tetragonal MnAlSi [No. 129] | DFT-LDA | density of states within about 0.4 eV of the Fermi level: 0.623 states/eV per atom | spin polarisation near the Fermi level: -39.65 % | largest spin moment on one atom: 1.666 μB
orthorhombic MgZr3Pt2AuAl2 [No. 38] | HSEsol | density of states within about 0.2 eV of the Fermi level: 0.221 states/eV per atom
rhombohedral NbSe2H [No. 160] | DSH | theoretical band gap: 2.0 eV
tetragonal Li2BeSiSe4 [No. 82] | r2SCAN meta-GGA | hole mass (harmonic mean over directions): 0.497 m_e
monoclinic indium sulfide (In2S3) [No. 12], cell parameters taken from Sc2S3 | vdW-DF-cx | theoretical band gap: 0.8 eV; vs experiment: unstrained In2S3 (β, I41/amd): band gap 2.0 eV
hexagonal ordered Ga0.5Al0.5S [No. 187] | rVV10 | volume: 22 Å³/atom
wurtzite cadmium telluride, [0001] axis strained by +1%, remaining dimensions unchanged | GGA-PBEsol (remark: without LO-TO splitting) | top optical phonon: 141 cm-1; vs experiment: unstrained CdTe (F-43m): highest zone-centre phonon 141 cm⁻¹ (Raman scattering)
BaNi2Al2 [C2/m] | MACE-MPA-0 (machine-learned potential) | energy of formation: -0.3 eV/atom
trigonal PtPdNi2Si2 [No. 156] | r2SCAN meta-GGA | density of states within about 0.2 eV of the Fermi level: 0.357 states/eV per atom | Drude plasma energy (mean over directions): 5.358 eV | Drude plasma energy (in the basal plane): 5.497 eV | Drude plasma energy (along c): 5.069 eV | resistivity times mean free path, ρλ (mean over directions): 12.14 10⁻¹⁶ Ω m² | resistivity times mean free path, ρλ (in the basal plane): 12.12 10⁻¹⁶ Ω m²
tetragonal ordered Ge0.75Si0.25 [No. 115], under uniaxial strain of +3% in the [001] direction | PET-OMAD-S (machine-learned potential) | volume: 22 Å³/atom
orthorhombic WAu [No. 67] | HSE06 hybrid DFT | density of states within about 0.2 eV of the Fermi level: 0.383 states/eV per atom | mean Fermi velocity: 6.250 10⁵ m/s
orthorhombic BeHgZnTe3 [No. 44] | HSE06 hybrid DFT (remark: without LO-TO splitting) | top optical phonon: 448 cm-1
trigonal Au2Al3 [No. 164] | r²SCAN-L | volume: 18 Å³/atom
triclinic ordered BaTe0.5SeS0.5 [No. 1] | HISS (remark: doubtful: the k-mesh, or the interpolation on it, may be too coarse) | theoretical band gap: 0.6 eV
CdSnPAs [R3m] | r²SCAN-L | density of states within about 0.2 eV of the Fermi level: 0.069 states/eV per atom
trigonal YHf2N3 [No. 164], under uniaxial strain of +1% in the [0001] direction | r2SCAN meta-GGA | mean transverse strain: -0.232 %